DFT results

tetragonal Hg₃SeTe₂ [I4̄m2, no. 119], P = 2 GPa / DFT (PBEsol) / calculated VBM–CBM gap: 0.00 eV
trigonal Fe₂Sn [P3̄m1, no. 164] / PBEsol+DMFT / calculated VBM–CBM gap: 0.00 eV
CdSnBr6 [R-3] / HSE06 hybrid DFT / calculated VBM–CBM gap: 1.97 eV
orthorhombic Zn₃MnO₄ [Pmmm, no. 47] / optB86b-vdW / calculated VBM–CBM gap: 0.00 eV
LiCd2GaSe3S [Cm], Cm order with 50% unlike pairs / HSE06 hybrid DFT / calculated VBM–CBM gap: 1.82 eV
monoclinic Ba₂SrPbS₄ [P2/m, no. 10], at the lattice parameters of Ba₂SrCaS₄ / HSE06 hybrid DFT / calculated VBM–CBM gap: 2.88 eV
monoclinic ordered Ba₀.₅Ca₀.₅CoO₄ [C2, no. 5] / HSE06 hybrid DFT / calculated VBM–CBM gap: 2.40 eV
tetragonal ordered LaSbO₂I₁.₅Br₀.₅ [I4mm, no. 107] / optB88-vdW / calculated VBM–CBM gap: 1.15 eV
trigonal Sn₃HfS₃Se₅ [P3m1, no. 156], +2% (0001) biaxial strain / vdW-DF2 / calculated VBM–CBM gap: 0.70 eV
magnesium aluminate spinel [Fd3̄m, no. 227] / r2SCANh / calculated VBM–CBM gap: 7.10 eV
tetragonal Sc₂Rh₄CdAl [P4/mmm, no. 123] / HSE06 hybrid DFT / calculated VBM–CBM gap: 0.00 eV
monoclinic Pb₃STeSe [C2/m, no. 12], -2.4% (100) biaxial strain / HSE06 hybrid DFT / calculated VBM–CBM gap: 0.55 eV
orthorhombic Ba₄O₂TeSe [Amm2, no. 38] / SG4 / calculated VBM–CBM gap: 1.60 eV
hexagonal ordered BaZnGe₀.₅Sn₀.₅ [P6̄m2, no. 187], ε = +3% along [0001], all other strain components zero / HSE06 hybrid DFT / calculated VBM–CBM gap: 0.00 eV
trigonal silver aluminum sulfide (AgAlS₂) [P3m1, no. 156], -1% [112̄0] uniaxial strain / DFT (PBEsol) / calculated VBM–CBM gap: 1.73 eV [expt.: unstrained AgAlS2 (I-42d): band gap 3.13 eV (single crystal, room-temperature gap)]
trigonal AcAuTeO₆ [P312, no. 149], at the lattice parameters of AcCuTeO₆ / PBEsol+SOC (remark: doubtful: a missing or small moment may come from starting with too little spin, or none) / calculated VBM–CBM gap: 0.00 eV